When O substituting for F in matlockite-type SrFCl (space group P4/nmm) (25% O) is calculated with DFT-r2SCAN, the computed maximum bandgap in the neighbourhood of the Fermi energy is 4.543 eV and the computed electronic gap between occupied and empty levels is 1.517 eV. When Sn on the Ge site in cubic Ge3N4 (space group No. 220) (1 in 12) is calculated with HSEsol, the computed maximum bandgap in the neighbourhood of the Fermi energy is 2.635 eV and the computed electronic gap between occupied and empty levels is 2.635 eV. We ran DFT-PBEsol on orthorhombic GeHfO8SiSn (space group No. 47) (remark: doubtful: the cell and its end members may not have kept one structure) and found that its ΔE_mix vs. Pmmm HfGe2SiO8 and Pmmm HfSn2SiO8 is 37.19 meV per atom. When a neutral N vacancy (next to 2 Hf, 3 Ti and 1 Zr) in HfZrTi2N4 (space group I-4m2) (32-atom cell) is calculated with DFT-PBEsol, the density of electronic states g(E) within roughly 0.4 eV on either side of the Fermi level is 0.416 states/eV per atom. We ran revPBE on a (0 0 1)-oriented surface of orthorhombic Cu2F5Li (space group No. 63) (4.9 Å film) and found that its net magnetization is 0.0 μB per atom. When the (11-20) surface of NiCu2Al4 (space group R3m) (5.5 Å film) is calculated with DFT-PBE (remark: doubtful), the density of electronic states g(E) within roughly 0.2 eV on either side of the Fermi level is 0.552 states/eV per atom. When a (1 0 0)-oriented surface of tetragonal Ag4S4Ti (space group No. 121) (8.8 Å film) is calculated with DFT-PBEsol, the E_surf is 0.6 J/m^2. When an isolated sheet of NbS4Sn is calculated with DFT-PBEsol, the work function Φ is 5.7 eV. When rhombohedral GaS (space group No. 166) is calculated with PET-OMat-S+D3(BJ) (machine-learned potential), the average volume per atom is 21 Å³ per atom. As measured, GaS (P63/mmc) has a volume of 21.57 Å³/atom (diffraction). We ran DFT-r2SCAN on Na3As-type Na3Sb and found that its average volume per atom is 29 Å³ per atom. Experimentally, it has a volume of 29.48 Å³/atom (diffraction). When monoclinic GeSSe (space group No. 10) is calculated with PBE+D3(BJ) (remark: doubtful), the density of electronic states g(E) within roughly 0.2 eV on either side of the Fermi level is 0.122 states/eV per atom. When hexagonal ordered Cs3OI0.5Cl0.5 (space group No. 187) is calculated with SevenNet-l3i5 (machine-learned potential), the incompressibility is 14 GPa. We ran DFT-PBE on orthorhombic PbSSeSn (space group No. 25) and found that its Hill shear modulus is 16.75 GPa, its isotropic Young's modulus in the Voigt–Reuss–Hill (VRH) scheme is 44.14 GPa and its ν_VRH is 0.318. When a (11-20)-oriented surface of hexagonal C2SiTi (space group No. 186) (6.5 Å film) is calculated with DFT-PBE, the E_vac − E_CBM is 3.6 eV. We ran SevenNet-0+D3(BJ) (machine-learned potential) on tetragonal BiI2LaO2 (space group No. 99) and found that its single-crystal elastic constant C44 is 10.42 GPa and its ν_VRH is 0.265. We ran DFT (LDA) on Bi on the Te site in wurtzite TeZn (1 in 18) (remark: doubtful) and found that its net spin magnetization integrated over the cell is 0.383 Bohr magnetons and its maximum local spin moment is 0.106 Bohr magnetons. When a (11-20)-oriented surface of trigonal As2In3P (space group No. 156) (4.2 Å film) is calculated with PBE+D3(BJ), the ionization potential (IP) is 5.1 eV. When Si on the Bi site (site 3 of 4) in monoclinic ordered Bi2Se1.5Te1.5 (space group No. 8) (1 in 12) is calculated with r²SCAN+rVV10 (remark: doubtful: the moment doesn't fit the electron count, so bands are partly filled on this k-mesh), the net spin magnetization integrated over the cell is 0.778 Bohr magnetons and the maximum local spin moment is 0.134 Bohr magnetons. When CoCu2Al3 (space group P4/mmm) is calculated with DFT-PBE, the density of electronic states g(E) within roughly 0.4 eV on either side of the Fermi level is 0.317 states/eV per atom, the spin polarization near the Fermi level is -6.06 % and the maximum local spin moment is 0.568 Bohr magnetons. When a (0001)-oriented surface of hexagonal ordered In0.25Al0.75 (space group No. 194) (5.1 Å film) is calculated with DFT-PBE (remark: doubtful), the density of electronic states g(E) within roughly 0.2 eV on either side of the Fermi level is 0.506 states/eV per atom. When hexagonal NbP (space group No. 187) is calculated with DFT-PBE, the average Fermi velocity is 3.083 10⁵ m/s. When a (1 1 0)-oriented surface of B2 CoFe (space group No. 221) (4.0 Å film) is calculated with DFT-PBE, the net magnetization is 2.3 μB per atom. We ran r²SCAN+D3(BJ) on an isolated sheet of Janus SSeSn (3 layers) and found that its computed minimum direct energy gap is 1.331 eV. We ran DFT-r2SCAN on triclinic ordered Ga0.375Al0.625Sb0.875As0.125 (space group No. 1) and found that its conduction-band effective mass is 0.07 m_e.